monoclinic SnGe2Se3 (C2/m), +2.25% biaxial strain in the (010) plane; DFT (PBEsol) (remark: doubtful: it includes the strain energy of another functional's geometry); total energy per atom referenced to zero strain: 21.63 meV per atom
Al3PAs2 (P3m1); MACE-MPA-0 (machine-learned potential); wavenumber of the lowest-lying optical phonon at the Brillouin zone centre (negative if imaginary): 73.94 1/cm
CaSn2ZnO4 (I4mm); PBE+D3(BJ); volume per atom: 18 Å3/atom
hexagonal Hf2Ba2P3Cl3 (P-6m2), -1.5% biaxial strain in the (0001) plane; PET-OMAD-S (machine-learned potential); volume per atom: 23 Å3/atom
rhombohedral potassium lutetium sulfide (R-3m); DFT (PBEsol); CBM effective mass: 0.49 m₀
B1 erbium monoantimonide; DFT (r2SCAN); net spin moment: 1.4 Bohr magnetons per atom
RbGaH4 (I-4m2); vdW-DF-cx; CBM effective mass: 0.39 m₀
monoclinic ZrAl4MgN6 (Cm); DFT (PBEsol); theoretical band gap: 3.3 eV
wurtzite gallium monoarsenide; DFT (PBE); cell parameter a: 4.066 Å; cell parameter along the c axis: 6.698 Å; mass density: 5.008 g/cm³; mean distance to the closest neighbouring atom: 2.494 Å [measured: a = 3.989, c = 6.564 Å (powder); GaAs (cubic, F-43m): density 5.32 g/cm³ (298 K)]
Zn3GaAlO6 (R3m), -1.5% uniaxial strain along [0001]; DFT (PBEsol); CBM effective mass: 0.23 m₀
MnBiTe3 (C2/m); DFT-LDA; highest spin moment of any atom: 3.415 μ_B
trigonal ordered AgCl0.25I0.75 (P3m1); r2SCAN+D3(BJ); theoretical band gap: 1.5 eV
Cu3Au-type ZnPt3, +1% uniaxial strain along [001]; DFT (PBEsol); volume per atom: 15 Å3/atom [measured: unstrained ZnPt3 (Pm-3m): volume 14.75 Å³/atom (diffraction)]
monoclinic AlGa5P5As (Cm), +1% biaxial strain in the (001) plane; DFT (r2SCAN) (remark: doubtful); CBM effective mass: 0.27 m₀
rhombohedral Al2MgAs2 (R-3m); DFT (PBE); bulk modulus K: 60 GPa
orthorhombic Al2NiRu (Cmmm); vdW-DF-cx; volume per atom: 13 Å3/atom
tetragonal TiSiN (I41md), -0.8% biaxial strain in the (001) plane; DFT (PBE); strain component in the direction normal to (001): 0.744 %
MnTe (P63/mmc); DFT (PBEsol) (remark: not the ground state); mass density: 7.274 g/cm³; mean distance to the closest neighbouring atom: 2.769 Å; cell parameter a: 4.118 Å; cell parameter along the c axis: 5.675 Å; average nearest-neighbor distance at the 8-coordinate Mn site: 2.786 Å [measured: a = 4.116, c = 6.661 Å (polycrystal, 4 K, neutron powder diffraction); MnTe (α, NiAs type, P63/mmc): density 6.08 g/cm³ (293 K, X-ray unit cell volume)]
monoclinic Ni2Pd3Co (C2/m), -4.5% uniaxial strain along [001]; DFT-LDA; average DOS within approximately ±0.2 eV of the Fermi level: 1.304 states/eV per atom; spin polarisation of the electronic states near the Fermi level: -68.05 %; highest spin moment of any atom: 1.843 μ_B; total energy per atom referenced to zero strain: 21.54 meV per atom; applied uniaxial stress (σ > 0 for tension): -11.79 GPa
orthorhombic ordered In0.8Al0.2Sb (Imm2); optB88-vdW (remark: doubtful: it includes the strain energy of another functional's geometry); ΔHf: -0.1 eV per atom
monoclinic Ge2ZnO3 (C2/m); PBEsol+D3(BJ) (remark: doubtful: it includes the strain energy of another functional's geometry); ΔHf: -1.2 eV per atom
rhombohedral NbZr2HfO8 (R-3m); MACE-MPA-0 (machine-learned potential); Voigt–Reuss–Hill shear modulus: 87.74 GPa; aggregate Young's modulus Y (VRH): 235.8 GPa; c11: 368.0 GPa; c12: 162.9 GPa; c13: 223.1 GPa; c33: 311.1 GPa
monoclinic ordered MgSe0.4Te0.6 (Cm); DFT (r2SCAN) (remark: doubtful); harmonic average of the effective mass of holes over crystal directions: 0.550 m₀
monoclinic ordered Hf0.25Zr0.75S2 (Pm); DFT (PBEsol); harmonic average of the effective mass of holes over crystal directions: 0.512 m₀
clausthalite (lead monoselenide); PET-MAD-S 1.6 (machine-learned potential) (remark: doubtful: it includes the strain energy of another functional's geometry); energy relative to the Cmcm phase: -40.26 meV per atom
orthorhombic BaCsI3 (Pnma); DFT (PBEsol); volume per atom: 48 Å3/atom
C1b SnPtMn; PET-OMat-S (machine-learned potential); wavenumber of the lowest-lying optical phonon at the Brillouin zone centre (negative if imaginary): 159.2 1/cm
A15 AuNb3; MACE-MPA-0 (machine-learned potential); volume per atom: 18 Å3/atom [measured: volume 17.56 Å³/atom (diffraction)]
tetragonal Ni6SbSe2 (I4mm); MACE-MPA-0 (machine-learned potential); wavenumber of the lowest-lying optical phonon at the Brillouin zone centre (negative if imaginary): 52.14 1/cm
hexagonal carborundum (P-6m2), +3.6% biaxial strain in the (0001) plane, other dimensions held; r2SCAN+rVV10; theoretical band gap: 1.7 eV [measured: unstrained SiC (8H, P63mc): band gap 2.86 eV (indirect, exciton gap)]
tetragonal NbZrBa2O6 (P4/mmm), -0.8% biaxial strain in the (100) plane; PET-OMAD-S (machine-learned potential); volume per atom: 14 Å3/atom
As2STe2 (R3m); PET-OMAD-S+D3(BJ) (machine-learned potential); c44: 44.64 GPa; Poisson's ratio (Hill): 0.336